| Compound | Space group | Theory | Remark | Calculated energy gap [eV] | experiment |
|---|---|---|---|---|---|
| triclinic Ga₂GeO₅ | P1̄, no. 2 | hybrid DFT (HSE06) | - | 4.62 | - |
| hexagonal lithium peroxide | P6₃/mmc, no. 194 | PBE0 | - | 5.46 | optical gap = 3.0 eV (powder, 295 K, UV/Vis diffuse reflectance) |
| tetragonal CaCo₂As₂ | I4/mmm, no. 139 | DFT (r2SCAN) | - | 0.00 | - |
| Hf2TiSnB4 | P-6m2 | hybrid DFT (HSE06) | - | 0.00 | - |
| Li5SbO5 | C2/m | G0W0 with spin-orbit coupling | - | 5.72 | - |
| monoclinic BeSiSe₃ | Cc, no. 9 | hybrid DFT (HSE06) | - | 2.06 | - |
| Pb8NiSi6O21 | R-3c | hybrid DFT (HSE06) | - | 4.34 | - |
| MgP2 | Pna21 | DD-r2SCANH | - | 2.28 | - |
| rhombohedral Al₂Si₅C₅N₂ | R3m, no. 160 | an optimally tuned hybrid | - | 1.94 | - |
| rhombohedral MgCdInAsSe₂ | R3m, no. 160 | TASK | - | 1.44 | - |
| orthorhombic K₂SrBeI₄Br₂ | Cmc2₁, no. 36 | hybrid DFT (HSE06) | - | 4.76 | - |
| cubic LiHfRhSn | F4̄3m, no. 216 | DD-r2SCANH with spin-orbit coupling | - | 1.71 | - |
| orthorhombic Tl₂SmCl₅ | Pnma, no. 62 | hybrid DFT (HSE06) | 4f levels left out | 4.31 | - |
| tetragonal Ag₃TaS₄ | I4̄2m, no. 121 | hybrid DFT (HSE06) | - | 2.00 | - |
| CuAu-type copper indium diselenide | - | hybrid DFT (HSE06) | - | 0.68 | CuInSe2 (chalcopyrite, I-42d): band gap = 1.04 eV (300 K) |
| tetragonal indium oxybromide | I4/m, no. 87 | DD-r2SCANH with spin-orbit coupling | - | 3.67 | - |
| rhombohedral WTe₉O₃₀ | R3̄, no. 148 | hybrid DFT (HSE06) | - | 2.94 | - |
| cubic silicon carbide | Pa3̄, no. 205 | r2SCANh | - | 2.21 | SiC (4H, P63mc): band gap = 3.28 eV (p-type) |
| rhombohedral Ca₂Mg₂(CN₂)N₂ | R3̄m, no. 166 | GW (G₀W₀@r2SCAN) | - | 4.67 | - |
| cubic praseodymium stannate | Fd3̄m, no. 227 | r2SCAN+rVV10 | 4f levels left out | 3.53 | - |
| tetragonal MgTc₂B₂ | P4/mbm, no. 127 | DFT (r2SCAN) | - | 0.00 | - |
| GdVO4 | I41/amd | hybrid DFT (HSE06) | - | 4.52 | - |
| TlCuHfTe3 | Pnma | hybrid DFT (HSE06) | - | 0.69 | - |
| SrPb4Se5 | R-3m | hybrid DFT (HSE06) | - | 1.12 | - |